Relaxed structures from a DFT study of interstitial Cr in GaAs (F-43m)

They can include metastable forms, forms that only their symmetry keeps from distorting, and reference structures, such as a clean host or a free molecule. Many lattices were held, and may come from another functional.

A supercell with the defect (32 As, 1 Cr and 32 Ga atoms, charge +1, net moment 5 μB), relaxed in r2SCAN:
65
Lattice="0 11.3437 0 -11.3437 0 0 0 0 11.3437" pbc="T T T"
Ga -5.618 0 0
Ga -0.055 0 0
Ga -2.837 2.833 0
Ga -8.508 2.889 0
Ga -11.342 5.671 0
Ga -5.675 5.672 0
Ga -8.509 8.454 0
Ga -2.837 8.51 0
As -4.247 1.428 1.426
As -7.08 4.261 1.426
As -1.428 4.265 1.409
As -9.935 7.084 1.426
As -4.243 7.08 1.408
As -1.424 9.918 1.426
As -9.979 1.472 1.471
As -7.036 9.873 1.471
Ga -2.837 0 2.834
Ga -5.668 2.841 2.841
Ga -8.509 5.672 2.834
Ga -2.836 5.672 2.841
Ga -0.005 8.503 2.841
Ga -8.508 0 2.89
Ga -0.064 2.899 2.899
Ga -5.609 8.444 2.899
As -7.08 1.428 4.26
As -1.428 1.41 4.264
As -9.917 4.265 4.264
As -4.252 4.257 4.255
As -7.098 7.08 4.264
As -1.419 7.089 4.254
As -9.935 9.917 4.26
As -4.243 9.935 4.264
Ga -11.342 0 5.672
Ga -5.675 0 5.672
Ga -8.509 2.833 5.672
Ga -2.837 2.84 5.672
Ga -5.668 5.672 5.672
Ga -0.005 5.672 5.672
Ga -8.508 8.51 5.672
Ga -2.837 8.503 5.672
As -9.935 1.428 7.083
As -4.243 1.41 7.078
As -7.098 4.265 7.078
As -1.419 4.257 7.087
As -9.917 7.08 7.078
As -4.252 7.089 7.087
As -7.08 9.918 7.083
As -1.428 9.935 7.078
Ga -5.609 2.899 8.444
Ga -0.064 8.444 8.444
Ga -8.509 0 8.454
Ga -2.837 0 8.51
Ga -0.006 2.841 8.503
Ga -8.508 5.672 8.51
Ga -2.837 5.672 8.503
Ga -5.668 8.503 8.503
As -1.424 1.428 9.916
As -7.035 1.473 9.871
As -9.935 4.261 9.916
As -4.243 4.266 9.933
As -7.08 7.085 9.916
As -1.428 7.08 9.933
As -9.98 9.873 9.871
As -4.247 9.917 9.916
Cr -8.508 -0.001 11.342

A supercell with the defect (108 As, 1 Cr and 108 Ga atoms, charge +1, net moment 5 μB), relaxed in r2SCAN:
217
Lattice="0 17.0155 0 -17.0155 0 0 0 0 17.0155" pbc="T T T"
Ga -11.285 0.001 -0.001
Ga -5.672 0 0
Ga -0.06 0 0
Ga -8.496 2.839 -0.002
Ga -2.848 2.838 0.001
Ga -14.179 2.894 -0.001
Ga -11.341 5.684 -0.002
Ga -5.672 5.675 -0.001
Ga -0.002 5.684 0
Ga -14.179 8.508 0
Ga -8.505 8.508 -0.001
Ga -2.838 8.508 0
Ga -11.341 11.332 0.001
Ga -5.672 11.341 0
Ga -0.003 11.331 0
Ga -14.18 14.12 0
Ga -8.496 14.178 0
Ga -2.848 14.177 0
As -9.914 1.428 1.427
As -4.258 1.419 1.419
As -12.752 4.266 1.427
As -7.087 4.257 1.42
As -1.435 4.271 1.411
As -15.599 7.094 1.419
As -9.923 7.092 1.42
As -4.258 7.094 1.418
As -12.761 9.921 1.419
As -7.086 9.921 1.418
As -1.422 9.923 1.42
As -15.609 12.749 1.429
As -9.909 12.745 1.411
As -4.257 12.758 1.42
As -7.086 15.596 1.419
As -1.431 15.587 1.429
As -15.653 1.472 1.474
As -12.707 15.541 1.474
Ga -8.496 -0.001 2.838
Ga -2.848 0 2.838
Ga -11.338 2.842 2.841
Ga -5.673 2.839 2.839
Ga -14.18 5.684 2.837
Ga -8.506 5.674 2.837
Ga -2.848 5.683 2.841
Ga -11.34 8.507 2.839
Ga -5.672 8.508 2.839
Ga -0.003 8.508 2.839
Ga -14.179 11.331 2.838
Ga -8.496 11.332 2.841
Ga -2.839 11.341 2.837
Ga -5.671 14.176 2.839
Ga -0.006 14.173 2.842
Ga -14.18 0 2.896
Ga -0.07 2.905 2.906
Ga -11.274 14.109 2.907
As -12.752 1.428 4.265
As -7.088 1.42 4.257
As -1.435 1.41 4.271
As -15.59 4.271 4.27
As -9.923 4.257 4.257
As -4.257 4.256 4.256
As -12.76 7.092 4.257
As -7.09 7.09 4.255
As -1.421 7.092 4.257
As -15.6 9.923 4.258
As -9.924 9.923 4.256
As -4.255 9.925 4.256
As -12.77 12.744 4.271
As -7.088 12.759 4.257
As -1.422 12.758 4.258
As -15.609 15.587 4.266
As -9.909 15.605 4.271
As -4.257 15.595 4.258
Ga -11.341 -0.001 5.683
Ga -5.672 0 5.674
Ga -0.003 0 5.684
Ga -14.18 2.838 5.683
Ga -8.506 2.838 5.673
Ga -2.848 2.841 5.683
Ga -11.342 5.674 5.673
Ga -5.673 5.674 5.674
Ga -0.005 5.683 5.683
Ga -14.18 8.508 5.674
Ga -8.505 8.507 5.674
Ga -2.838 8.509 5.674
Ga -11.338 11.332 5.684
Ga -5.671 11.341 5.674
Ga -0.002 11.341 5.674
Ga -14.179 14.177 5.684
Ga -8.496 14.174 5.683
Ga -2.839 14.178 5.674
As -15.599 1.419 7.094
As -9.923 1.42 7.092
As -4.258 1.417 7.094
As -12.76 4.257 7.092
As -7.09 4.255 7.09
As -1.421 4.256 7.092
As -15.597 7.094 7.094
As -9.925 7.09 7.09
As -4.255 7.09 7.091
As -12.763 9.921 7.094
As -7.09 9.925 7.091
As -1.42 9.925 7.091
As -15.6 12.758 7.093
As -9.924 12.759 7.092
As -4.255 12.76 7.091
As -12.761 15.596 7.094
As -7.086 15.598 7.094
As -1.422 15.595 7.093
Ga -14.179 0 8.507
Ga -8.505 0.001 8.507
Ga -2.838 0 8.508
Ga -11.34 2.84 8.506
Ga -5.671 2.839 8.507
Ga -0.003 2.839 8.508
Ga -14.179 5.675 8.507
Ga -8.505 5.675 8.506
Ga -2.838 5.674 8.509
Ga -11.34 8.508 8.507
Ga -5.672 8.508 8.507
Ga -0.003 8.508 8.508
Ga -14.18 11.341 8.508
Ga -8.505 11.342 8.509
Ga -2.838 11.341 8.506
Ga -11.34 14.177 8.508
Ga -5.672 14.177 8.508
Ga -0.003 14.176 8.507
As -12.76 1.42 9.921
As -7.085 1.418 9.921
As -1.421 1.42 9.923
As -15.599 4.257 9.923
As -9.923 4.257 9.923
As -4.254 4.255 9.925
As -12.762 7.094 9.921
As -7.089 7.091 9.925
As -1.419 7.09 9.925
As -15.597 9.921 9.922
As -9.925 9.926 9.925
As -4.255 9.925 9.925
As -12.76 12.758 9.923
As -7.09 12.76 9.925
As -1.421 12.759 9.924
As -15.599 15.596 9.921
As -9.923 15.596 9.923
As -4.258 15.598 9.922
Ga -11.341 0.002 11.331
Ga -5.672 0.001 11.341
Ga -0.002 0 11.332
Ga -14.178 2.839 11.331
Ga -8.495 2.843 11.331
Ga -2.838 2.838 11.341
Ga -11.337 5.685 11.331
Ga -5.67 5.675 11.341
Ga -0.001 5.674 11.341
Ga -14.179 8.508 11.341
Ga -8.505 8.51 11.341
Ga -2.838 8.507 11.341
Ga -11.342 11.342 11.341
Ga -5.673 11.342 11.341
Ga -0.005 11.332 11.332
Ga -14.18 14.178 11.332
Ga -8.506 14.179 11.341
Ga -2.848 14.174 11.332
As -15.607 1.428 12.75
As -9.908 1.411 12.744
As -12.768 4.272 12.744
As -15.59 12.745 12.745
As -12.752 15.588 12.75
As -1.435 15.605 12.745
As -4.256 1.42 12.758
As -7.087 4.257 12.759
As -1.421 4.257 12.759
As -15.599 7.092 12.758
As -9.923 7.093 12.759
As -4.254 7.09 12.76
As -12.76 9.923 12.758
As -7.09 9.926 12.76
As -1.421 9.923 12.76
As -9.923 12.759 12.759
As -4.257 12.759 12.76
As -7.087 15.596 12.758
Ga -14.179 0.001 14.121
Ga -11.271 2.908 14.107
Ga -0.07 14.109 14.11
Ga -8.496 0.002 14.177
Ga -2.848 -0.001 14.177
Ga -5.671 2.84 14.176
Ga -0.005 2.842 14.174
Ga -14.178 5.684 14.177
Ga -8.495 5.685 14.173
Ga -2.838 5.674 14.178
Ga -11.34 8.509 14.176
Ga -5.671 8.508 14.176
Ga -0.003 8.507 14.176
Ga -14.18 11.332 14.177
Ga -8.506 11.342 14.178
Ga -2.848 11.332 14.174
Ga -11.338 14.175 14.174
Ga -5.673 14.177 14.176
As -12.704 1.476 15.539
As -15.653 15.542 15.544
As -7.085 1.42 15.596
As -1.43 1.428 15.587
As -15.607 4.266 15.588
As -9.908 4.272 15.604
As -4.256 4.257 15.596
As -12.76 7.094 15.596
As -7.085 7.094 15.598
As -1.421 7.092 15.596
As -15.599 9.922 15.596
As -9.923 9.923 15.596
As -4.258 9.921 15.599
As -12.752 12.75 15.587
As -1.435 12.744 15.606
As -7.088 12.758 15.596
As -9.914 15.588 15.587
As -4.258 15.596 15.596
Cr -14.176 0.002 17.013

A supercell with the defect (32 As, 1 Cr and 32 Ga atoms, charge +1, net moment 5 μB), relaxed in HSE06 with r2SCAN's correction to the forces for the k-mesh:
65
Lattice="0 11.3332 0 -11.3332 0 0 0 0 11.3332" pbc="T T T"
Cr -8.499 0.001 0
Ga -5.614 0 -0.001
Ga -0.055 -0.001 0.001
Ga -2.834 2.831 0
Ga -8.5 2.886 0
Ga -11.332 5.666 0
Ga -5.67 5.666 0
Ga -8.501 8.446 0.001
Ga -2.834 8.502 0
As -4.244 1.426 1.425
As -7.074 4.257 1.425
As -1.428 4.262 1.408
As -9.926 7.077 1.426
As -4.239 7.072 1.407
As -1.424 9.908 1.426
As -9.973 1.473 1.473
As -7.027 9.861 1.473
Ga -2.834 0 2.831
Ga -5.663 2.838 2.838
Ga -8.5 5.666 2.831
Ga -2.834 5.666 2.838
Ga -0.005 8.495 2.838
Ga -8.501 -0.001 2.888
Ga -0.064 2.898 2.897
Ga -5.602 8.436 2.897
As -7.074 1.426 4.256
As -1.427 1.409 4.26
As -9.908 4.262 4.261
As -4.249 4.252 4.251
As -7.091 7.073 4.26
As -1.418 7.083 4.251
As -9.926 9.907 4.257
As -4.239 9.926 4.26
Ga -11.332 0 5.667
Ga -5.67 0 5.667
Ga -8.501 2.831 5.667
Ga -2.834 2.838 5.666
Ga -5.663 5.667 5.666
Ga -0.005 5.667 5.667
Ga -8.5 8.502 5.667
Ga -2.834 8.495 5.667
As -9.926 1.427 7.076
As -4.238 1.409 7.071
As -7.092 4.262 7.071
As -1.418 4.252 7.081
As -9.908 7.073 7.072
As -4.249 7.083 7.081
As -7.074 9.908 7.076
As -1.428 9.926 7.072
Ga -8.5 0.001 8.446
Ga -5.601 2.899 8.434
Ga -0.064 8.436 8.436
Ga -2.834 0 8.503
Ga -0.005 2.838 8.495
Ga -8.501 5.666 8.503
Ga -2.834 5.667 8.495
Ga -5.663 8.495 8.496
As -1.423 1.426 9.907
As -7.025 1.475 9.858
As -9.926 4.257 9.907
As -4.238 4.262 9.924
As -7.074 7.077 9.907
As -1.427 7.073 9.924
As -9.973 9.862 9.861
As -4.244 9.908 9.907

A supercell with the defect (32 As, 1 Cr and 32 Ga atoms, charge +1, net moment 5 μB), relaxed in PBEsol with r2SCAN's correction to the forces for the k-mesh:
65
Lattice="0 11.3667 0 -11.3667 0 0 0 0 11.3667" pbc="T T T"
Ga -5.641 0 0
Ga -2.842 2.836 0
Ga -8.526 2.884 0.001
Ga -11.36 5.683 0
Ga -5.69 5.684 0
Ga -2.842 8.532 0
Cr -8.53 11.362 0.003
As -4.26 1.43 1.428
As -7.096 4.266 1.428
As -1.431 4.274 1.409
As -9.952 7.104 1.427
As -4.252 7.095 1.409
As -1.422 9.94 1.427
As -9.994 1.471 1.469
As -7.054 9.898 1.469
Ga -2.842 -0.001 2.835
Ga -5.678 2.847 2.846
Ga -8.526 5.683 2.835
Ga -2.842 5.684 2.846
Ga -0.004 8.521 2.845
Ga -8.523 0.002 2.884
Ga -0.065 2.903 2.906
Ga -5.622 8.459 2.906
As -7.095 1.431 4.264
As -1.433 1.409 4.274
As -9.935 4.274 4.272
As -4.26 4.266 4.263
As -7.116 7.093 4.274
As -1.421 7.105 4.262
As -9.952 9.94 4.263
As -4.252 9.958 4.271
Ga -11.36 0 5.683
Ga -5.69 0 5.683
Ga -8.526 2.836 5.683
Ga -2.843 2.846 5.684
Ga -5.679 5.683 5.684
Ga -0.005 5.684 5.683
Ga -8.526 8.531 5.683
Ga -2.842 8.521 5.683
As -9.954 1.43 7.101
As -4.252 1.41 7.094
As -7.115 4.273 7.094
As -1.422 4.266 7.101
As -9.934 7.095 7.093
As -4.26 7.104 7.101
As -7.096 9.939 7.101
As -1.431 9.958 7.093
Ga -8.526 0 8.482
Ga -2.842 0 8.531
Ga -0.005 2.847 8.52
Ga -5.623 2.902 8.464
Ga -8.525 5.684 8.531
Ga -2.843 5.683 8.52
Ga -5.679 8.52 8.52
Ga -0.065 8.46 8.463
As -1.423 1.431 9.936
As -7.058 1.467 9.9
As -9.953 4.266 9.937
As -7.096 7.103 9.937
As -9.995 9.898 9.895
As -4.259 9.939 9.937
As -4.253 4.273 9.956
As -1.432 7.093 9.958
Ga -0.043 0.002 11.365
Ga -8.524 8.484 11.365
